Au₆Pd₂Sn [P4₂/mnm]; DFT (r2SCAN); states at the Fermi level per eV per atom of its element (Pd 4d) 0.30; states at the Fermi level per eV per atom of its element (Au 5d) 0.11; states at the Fermi level per eV per atom of its element (Sn 5s) 0.10; states at the Fermi level per eV per atom of its element (Sn 5p) 0.62
MgMnS₄Zn₂ [I4̄2m]; DFT (r2SCAN); theoretical least direct gap 2.54 eV
Al₃La₂Pt₄Sc [P4̄m2]; DFT (r2SCAN); quadrupole coupling size (Sc) 18.9 MHz; highest NQR line (Sc) 4.06 MHz
BaPdSr [C2/m]; r2SCAN+rVV10; resistivity times mean free path along worst axis 57.0 ×10⁻¹⁶ Ω m²
Am₂O₆RaSr [P2₁/m]; DFT (r2SCAN); mean Bader basin volume (Ra) 26.0 Å³; mean Bader basin volume (Sr) 18.2 Å³; mean Bader basin volume (Am) 15.6 Å³; mean Bader basin volume (O) 14.9 Å³
Hf₂In₅ [P4/mbm]; DFT (r2SCAN); mean Bader basin volume (Hf) 17.6 Å³; mean Bader basin volume (In) 25.5 Å³
SbSe₄Sn [C2/m]; r2SCAN+rVV10; field gradient Vzz (Sn) 0.25 ×10²¹ V/m²; field gradient's asymmetry (Sn) 0.88; field gradient Vzz (Sb) 1.72 ×10²¹ V/m²; field gradient's asymmetry (Sb) 0.32; quadrupole coupling size (Sb) 22.6 MHz; highest NQR line (Sb) 6.65 MHz
C₃Cl₅Y₆ [C2/m]; DFT (r2SCAN); theoretical band gap 0.0 eV
As₂Au₂Ba [P2₁/m]; DFT (r2SCAN); plasma frequency 3.67 eV; rms Fermi velocity 5.54 ×10⁵ m/s; resistivity times mean free path 22.0 ×10⁻¹⁶ Ω m²; lowest plasma frequency 2.17 eV; highest plasma frequency 4.36 eV; resistivity times mean free path along best axis 16.2 ×10⁻¹⁶ Ω m²
Co₂MgSc₃ [P4/mmm]; DFT (r2SCAN); colour CIELAB (L*) 75; colour CIELAB (a*) 0.00; colour CIELAB (b*) -1; colour CIELAB (C*) 1
BO₂SeY [Cmc2₁]; hybrid DFT (HSE06); theoretical least direct gap 3.85 eV; theoretical band gap with spin-orbit coupling 3.23 eV [observed: band gap 3.45 eV (optical)]
CoNiY₂Zn [Imm2]; DFT (r2SCAN); theoretical band gap 0.0 eV
NiAs-type IrSn; DFT (r2SCAN); colour CIELAB (L*) 79; colour CIELAB (a*) 2; colour CIELAB (b*) 4; colour CIELAB (C*) 5
GaTe₄V₂ [C2/m]; r2SCAN+rVV10; quadrupole coupling size (V) 2.43 MHz; highest NQR line (V) 0.466 MHz
LaNi₂ [P6/mmm]; DFT (r2SCAN); elastic constant (C11) 145 GPa; elastic constant (C12) 89.6 GPa; elastic constant (C13) 63.6 GPa; elastic constant (C33) 117 GPa; elastic constant (C44) 23.7 GPa
GaSn₂Y₆ [P6̄2m]; DFT (r2SCAN); states at the Fermi level 0.41 per eV per atom